Task: estimate the GGA-PBEsol result for antifluorite magnesium methanide(110) surface (15.3 Å slab).
Answer: IP 4.03 eV

Q: What does HSE give for a Ti-for-Bi substitution (6-fold site) in MnBi2Te4 (space group P-1) (on 1 of 8 sublattice sites) (remark: not the ground state)?
A: The calculated largest eigenvalue gap in the neighborhood of the Fermi level is 1.256 eV, the calculated electronic gap between occupied and empty levels is 1.256 eV, the M_tot per cell is 21 Bohr magnetons and the highest spin magnetic moment among all atomic sites is 4.663 Bohr magnetons.
Experiment gives undoped MnBi2Te4 (R-3m) a band gap of 0.17 eV (single crystal, 30 K, infrared interband onset).

Q: What does SevenNet-l3i5 (machine-learned potential) give for BaMo2F8(010) surface (space group Immm) (8.3 Å slab) (remark: not the ground state)?
A: The γ_surf is 0.08 J m-2.

Task: estimate the mBEEF result for a Hf-for-Nb substitution in NbCo4Ni (space group F-43m) (on 1 of 4 sublattice sites) (remark: doubtful: it includes the strain energy of another functional's geometry).
Answer: energy of substitution -0.97 eV

Q: What does r2SCAN+D3(BJ)-ATM give for the neutral B interstitial in NbMo7 (space group R-3m) (supercell of 32 atoms, under niobium-rich conditions)?
A: The E_f is 1.67 eV.

Q: What does DFT-LDA give for RhCoPt2 (space group R-3m)?
A: The N(E) within ~0.2 eV of EF is 1.460 states/eV per atom, the average Fermi velocity is 3.360 10⁵ m/s, the spin polarization ratio near the Fermi energy is -7.36 % and the highest spin magnetic moment among all atomic sites is 1.775 Bohr magnetons.

Q: What does SevenNet-0 (machine-learned potential) give for a neutral Al vacancy (site 2 of 3) in GaAlAs2 (space group P3m1) (36-atom cell, from the pure elements)?
A: The E_f is 2.57 eV.

Q: What does HSE give for a Zn-for-Bi substitution (site 2 of 2) in Ge2Bi2Te5 (space group R3m) (on 1 of 8 sublattice sites)?
A: The calculated largest eigenvalue gap in the neighborhood of the Fermi level is 0.583 eV and the calculated electronic gap between occupied and empty levels is 0.000 eV.

Q: What does MS-B86bl give for a Re-for-Al substitution in B2 ruthenium monoaluminide (space group Pm-3m) (on 1 of 16 sublattice sites) (remark: doubtful: it includes the strain energy of another functional's geometry)?
A: The energy of substitution is 0.91 eV.

Q: What does GGA-PBEsol give for an As-for-Si substitution (3-fold site) in Hf2Ni2Si3 (space group P21/m) (on 1 of 12 sublattice sites)?
A: The N(E) within ~0.4 eV of EF is 0.429 states/eV per atom.

Q: What does r²SCAN give for Zn2Si2PSb3 (space group C2)?
A: The directionally averaged hole effective mass (harmonic mean) is 0.164 m_0.

Task: estimate the GGA-PBEsol result for the (100) surface of ScFeSi (space group P4/nmm) (7.8 Å film).
Answer: net spin moment 0.19 μB/atom

Task: estimate the GGA-PBEsol result for BaVNiAs2 (space group I-4m2).
Answer: aggregate shear-wave velocity VS 2.430 km s⁻¹ and ΘD (elastic) 295.7 K

Task: estimate the GGA-PBEsol result for the neutral Ti vacancy (site 2 of 3) in Ti5Ru4Pd (space group P4/mmm) (calculated in a cell of 40 atoms).
Answer: N(E) within ~0.4 eV of EF 0.622 states/eV per atom

Q: What does GW (G0W0 from r2SCAN) give for MgHg3Zn2S6 (space group Cm)?
A: The calculated largest eigenvalue gap in the neighborhood of the Fermi level is 1.500 eV and the calculated electronic gap between occupied and empty levels is 1.500 eV.

Q: What does SCAN+rVV10 give for ordered AlP0.8Sb0.2(100) surface (space group I-4) (8.8 Å slab)?
A: The EA is 4.48 eV.

Task: estimate the SevenNet-l3i5 (machine-learned potential) result for Ir2CoGe4 (space group C2/m).
Answer: Voigt–Reuss–Hill shear modulus 40.71 GPa, Hill-averaged Young's modulus 109.4 GPa, isotropic Poisson ratio (VRH) 0.344, isotropic aggregate VP 4.026 km s⁻¹, aggregate shear-wave velocity VS 1.964 km s⁻¹ and ΘD (elastic) 258.0 K

Task: estimate the BEEF-vdW result for a Ta-for-Nb substitution (3-fold site) in Nb2CuCS2 (space group P3m1) (on 1 of 8 sublattice sites).
Answer: N(E) within ~0.4 eV of EF 0.279 states/eV per atom

Task: estimate the HSE result for Y2Nb2C3 (space group C2/m).
Answer: N(E) within ~0.2 eV of EF 0.322 states/eV per atom

Q: What does r2SCAN+rVV10 give for the neutral vanadium vacancy (next to 6 N) in Nb2VCN2 (space group P3m1) (48-atom simulation cell, with respect to the elemental phases) (remark: doubtful: it includes the strain energy of another functional's geometry)?
A: The E_f is 2.56 eV.

Task: estimate the r2SCAN+D3(BJ) result for Sc2ZrN3 (space group Immm).
Answer: calculated bandgap 0.00 eV

Task: estimate the GGA-PBEsol result for a Pb-for-In substitution in Yb2Pd2In (space group P4/mbm) (on 1 of 6 sublattice sites).
Answer: energy of substitution 0.21 eV

Q: What does mBEEF give for delta′-NbN (space group P63/mmc)?
A: The N(E) within ~0.4 eV of EF is 0.197 states/eV per atom.

Q: What does r²SCAN give for a Cs-for-K substitution (next to 4 Bi, 1 K and 6 Na) in ordered K1.5Na1.5Bi (space group P3m1) (on 1 of 12 sublattice sites)?
A: The calculated largest eigenvalue gap in the neighborhood of the Fermi level is 0.312 eV and the calculated electronic gap between occupied and empty levels is 0.312 eV.

Task: estimate the HSE result for a N-for-O substitution in BaMnCO3F2 (space group P63/m) (on 1 of 18 sublattice sites).
Answer: unit cell dimension a 4.910 angstrom, cell parameter along the c axis 9.985 angstrom, d_avg (doped site to nearest atom) 1.309 angstrom and per-atom volume change ΔV/V0 -0.157 %

Q: What does HSE give for CoPS (space group Pmn21)?
A: The calculated bandgap is 1.14 eV.
When CoPS (pyrite-type derivative, tetragonal) is measured, the band gap is 0.4 eV (298 K).

Task: estimate the r²SCAN result for a Hf-for-Ti substitution in TiNb6Ga (space group Amm2) (on 1 of 4 sublattice sites).
Answer: N(E) within ~0.4 eV of EF 0.992 states/eV per atom

Q: What does optB86b-vdW give for In2GaN3(10-10) surface (space group P-3m1) (8.3 Å slab)?
A: The electron work function is 5.24 eV.

Task: estimate the r²SCAN result for a Ni-for-Co substitution in B2 cobalt monoaluminide (on 1 of 16 sublattice sites).
Answer: unit cell dimension a 2.826 angstrom, mean dopant–neighbour distance over the 8 closest atoms 2.460 angstrom and per-atom volume change ΔV/V0 0.320 %

Q: What does r2SCAN+rVV10 give for ZrCoSi (space group Pnma)?
A: The N(E) within ~0.4 eV of EF is 0.650 states/eV per atom.

Task: estimate the r²SCAN result for an O-for-Cl substitution (2-fold site) in potassium manganese trichloride (KMnCl3) (space group I4/mcm) (on 1 of 24 sublattice sites).
Answer: energy of substitution 1.15 eV

Q: What does r²SCAN give for the neutral In vacancy in CoPdAu2In (space group P3m1) (calculated in a cell of 30 atoms)?
A: The N(E) within ~0.4 eV of EF is 0.455 states/eV per atom, the M_tot per cell is 0.081 Bohr magnetons, the highest spin magnetic moment among all atomic sites is 2.155 Bohr magnetons and the spin polarization ratio near the Fermi energy is -0.47 %.